DFT results

B1 ZnO, +3% (001) biaxial strain; DFT-PBE; low-frequency dielectric constant: 104.7 [experimental value: unstrained ZnO (P63mc): static permittivity 8.33]
ordered Hf0.5Zr0.5O2 (#65), -1.5% (001) biaxial strain; DFT-PBEsol; low-frequency dielectric constant: 29.7 [experimental value: Hf0.5Zr0.5O2 (alloy, mixed orthorhombic/tetragonal): static permittivity 36 (298 K, 10 nm ALD film, oxygen-rich (10 s ozone dose), 1 kHz, zero bias, small-signal capacitance)]
rutile TiO2; DFT-PBEsol (remark: doubtful); low-frequency dielectric constant: 440.3 [experimental value: static permittivity 114 (rutile, powder state)]
ScAl3N4 (Pm-3m), at 4 GPa; PW91; low-frequency dielectric constant: 35.2 [experimental value: Sc0.25Al0.75N (alloy, wurtzite, P63mc): static permittivity 22 (film, along c, 300 K, capacitance-voltage)]
cubic BaCl2 (#225); DFT-PBE; low-frequency dielectric constant: 8.2 [experimental value: BaCl2 (Pnma): static permittivity 11.4 (298 K, at 60 MHz)]
MgZnO2 (R3m), -1.2% biaxial strain in the (0001) plane; r2SCAN+D3(BJ)-ATM; low-frequency dielectric constant: 6.8
ZnSiN2 (#166), -3% (0001) biaxial strain; DFT-PBE; low-frequency dielectric constant: 43.9
ordered Cd0.25Zn0.75S (#156), +1.5% (10-10) biaxial strain; DFT-PBE; low-frequency dielectric constant: 9.9
ordered Sn0.5Si0.5O2 (#65), -3% (001) biaxial strain; DFT (r2SCAN); low-frequency dielectric constant: 13.5
Sr2NCl (R-3m), -1% biaxial strain in the (0001) plane; DFT-PBEsol; low-frequency dielectric constant: 14.9
zinc-blende ZnS, ε_biax = +2% in the (001) plane, all other strains zero; DFT-PBEsol; low-frequency dielectric constant: 9.5 [experimental value: unstrained ZnS (sphalerite, F-43m): static permittivity 8.3 (mineral)]
Ga5AlP6 (C222), +1.2% biaxial strain in the (001) plane; DFT-PBEsol; low-frequency dielectric constant: 12.5
Ca3AsSb (Pmm2), +2% biaxial strain in the (001) plane; DFT-PBE (remark: doubtful); low-frequency dielectric constant: 11.6
Zn4SSe2Te (Pm); DFT-PBEsol (remark: doubtful); low-frequency dielectric constant: 10.3
GaN; DFT-PBEsol; low-frequency dielectric constant: 10.4 [experimental value: static permittivity 8.9 (wurtzite)]
CsCl-type RbI, using the KI cell parameters; DFT-PBEsol; low-frequency dielectric constant: 6.6 [experimental value: unstrained RbI (Fm-3m): static permittivity 4.94 (298 K, at 5 kHz)]